Calculated properties

- RbMn2AsPo (space group I4mm): r2SCAN formation energy -0.67 eV per atom
- barium strontium titanium oxide BaSrTiO4 (space group Cmcm): HSE06 calculated least direct gap 5.26 eV
- LuTaO4 (space group I41/a): HSE06 calculated band gap 6.03 eV
- intermetallic Lu4Co3 (space group I-43d): r2SCAN density 10.95 g/cm³, energy above competing phases 238 meV/atom, cohesive energy 4.44 eV/atom, states at Fermi level 0.67 per eV per atom
- iron vanadium oxide Fe2VO4 (space group Imma), transition: Curie: r2SCAN+U fit to orders, Monte Carlo Curie temperature by the fit to orders 377 K [experiment: Fe2VO4 (spinel, Fd-3m): Curie temperature 440 K]
- PbFCl-type LaOI (space group P4/nmm): PBE formation energy -2.79 eV per atom
- lithium manganese iron oxide LiMnFe2O4 (space group P-1): r2SCAN+U density 5.08 g/cm³, energy above competing phases 33 meV/atom
- KLaBiFeO6 (space group C2/c), double counting: following, kelvin: 600: PBEsol+DMFT at 600 K, paramagnetic paramagnet's gap by DMFT 0.8 eV, paramagnet's largest lasting local moment along one axis by DMFT 4.6 μB, largest instantaneous local moment along one axis by DMFT 4.63 μB
- sodium copper telluride NaCuTe (space group P63/mmc): r2SCAN+rVV10 net magnetic moment 0.00 μB per atom
- Li2BaGa2 (space group I4/mmm): r2SCAN+rVV10 formation energy -0.34 eV per atom
- calcium manganese antimonide CaMnSb2 (space group Pnma): r2SCAN+rVV10 net magnetic moment 0.00 μB per atom
- C15 YIr2 (space group Fd-3m): r2SCAN formation energy -0.87 eV per atom [experiment: formation enthalpy -178 kJ/mol (give or take 0.029, by direct-synthesis calorimetry)]